{"compound": "NiAuTe", "space_group": "I4/mmm", "method": "r2SCAN+rVV10", "ΔEf [eV atom⁻¹]": 0.08}
{"compound": "CaTcO3", "space_group": "R-3c", "method": "r²SCAN", "largest atomic magnetic moment [μ_B]": 1.52, "Js [T]": 0.00, "E(lowest non-FM order) − E(FM) [meV per magnetic atom]": -278}
{"compound": "Ba6Si2OS", "space_group": "P21/c", "method": "r2SCAN+rVV10", "magnetic moment [μB per atom]": 0.00}
{"compound": "PtTe", "space_group": "R-3m", "method": "r²SCAN", "modulus of rigidity [GPa]": 20, "modulus of elasticity in tension [GPa]": 52}
{"compound": "Ta3CN", "space_group": "R3m", "method": "r²SCAN", "ΔEf [eV atom⁻¹]": -0.82}
{"compound": "Zr6MnTe2", "space_group": "P-62m", "system": "j: 1.0, double counting: fixed, bands: r2scan, kelvin: 600", "method": "r2SCAN+DMFT at 600 K with J = 1 eV and a fixed double counting", "proportion of states on the magnetic ions at the poorer edge of the DMFT band gap, defined as 0 if the gap is absent or set by a broad band [%]": 0.00}
{"compound": "Ga3S7", "space_group": "Cc", "method": "r2SCAN+rVV10", "ΔEf [eV atom⁻¹]": -0.54}
{"compound": "YMn2Cm2O4NCl2", "space_group": "P-4m2", "method": "r²SCAN", "ΔEf [eV atom⁻¹]": -2.53}
{"compound": "GeSe2S", "space_group": "P3221", "system": "(20-21) surface", "method": "r²SCAN", "E_surf [J/m2]": 0.21}
{"compound": "Zn3HfO5", "space_group": "P21/c", "method": "r²SCAN", "computed energy band gap [eV]": 1.51}
{"compound": "CuBe2WN3", "space_group": "R3m", "method": "r²SCAN", "atomic volume [Å³ per atom]": 9.0}
{"compound": "AgCo2O4", "space_group": "R-3m", "method": "r2SCAN+U", "ρ_calc [g/cm3]": 6.46, "E_compound − E_competing phases [meV atom⁻¹]": 114}
{"compound": "orthorhombic perovskite CuSeO3", "method": "r2SCAN+U+rVV10", "modulus of rigidity [GPa]": 44, "modulus of elasticity in tension [GPa]": 110}
{"compound": "LuMn2Al4", "space_group": "I4/mmm", "system": "(101) surface", "method": "r²SCAN", "work function Φ [eV]": 3.52}
{"compound": "Al3Si4Sb3", "space_group": "Pm", "method": "r2SCAN+rVV10", "ΔEf [eV atom⁻¹]": -0.09}
{"compound": "RhAs3", "space_group": "Im-3", "method": "r²SCAN", "ΔEf [eV atom⁻¹]": -0.49}
{"compound": "SrCuIn5", "space_group": "Cmcm", "system": "nonmagnetic calculation", "method": "r²SCAN", "ρ_calc [g/cm3]": 6.71, "atomization energy per atom [eV atom⁻¹]": 2.83, "total density of states (TDOS) at EF [per eV per atom]": 0.269}
{"compound": "BaGdO", "space_group": "P4/mmm", "method": "r²SCAN", "magnetic moment [μB per atom]": 0.00}
{"compound": "CaMg3Te4", "space_group": "P4/mmm", "method": "r2SCAN+rVV10", "B0 [GPa]": 48}
{"compound": "SrV2O5", "space_group": "C2/c", "method": "r2SCAN+U", "E(lowest non-altermagnetic order) − E(lowest altermagnetic order) [meV per magnetic atom]": -0.6}
{"compound": "Zn4TiO5", "space_group": "Cmc21", "method": "r2SCAN+U", "ΔEf [eV atom⁻¹]": -1.98}
{"compound": "Fe3In2GaO9", "space_group": "P63/mcm", "method": "r2SCAN+U", "magnetisation μ₀M with spins free to rotate [T]": 0.00, "net magnetisation per magnetic atom with non-collinear spins allowed [μ_B]": 0.00}
{"compound": "Ca3TbAlTi3O12 (101)", "space_group": "Pc", "method": "r²SCAN", "E_surf [J/m2]": 1.41}
{"compound": "CBi2", "space_group": "P2/m", "method": "HSE06+D3", "computed energy band gap [eV]": 0.00}
{"compound": "Zr6AlGe", "space_group": "P21/m", "method": "r²SCAN", "magnetic moment [μB per atom]": 0.00}
{"compound": "BiInNbTe5", "space_group": "P1", "method": "r2SCAN+rVV10", "computed energy band gap [eV]": 0.00}
{"compound": "Ca3RuCu2", "space_group": "Cmcm", "method": "r²SCAN", "ρ_calc [g/cm3]": 4.14, "E_compound − E_competing phases [meV atom⁻¹]": 100, "atomization energy per atom [eV atom⁻¹]": 3.37, "total density of states (TDOS) at EF [per eV per atom]": 0.44}
{"compound": "LiMnGe", "space_group": "F-43m", "method": "r²SCAN", "magnetic moment [μB per atom]": 1.33}
{"compound": "GeNb2O7", "space_group": "Pnma", "method": "r2SCAN+rVV10", "ρ_calc [g/cm3]": 5.04, "E_compound − E_competing phases [meV atom⁻¹]": 51, "atomization energy per atom [eV atom⁻¹]": 6.33}
{"compound": "marcasite-type FeSe2", "space_group": "Pnnm", "method": "derived from r2SCAN and from the RPA on formation and cohesion (on r2SCAN's orbitals)", "formation energy difference (RPA − DFT) [eV atom⁻¹]": -0.12}
{"compound": "hexagonal MnInO3", "space_group": "P63cm", "method": "r2SCAN+U, by a search for non-collinear orders", "M_tot (noncollinear) [μB per formula unit]": 0.00}
{"compound": "NbMn2", "space_group": "P63/mmc", "method": "PBEsol", "ΔEf [eV atom⁻¹]": -0.14, "measured": "formation enthalpy -45.2 kJ/mol (at 298 K, by drop calorimetry)"}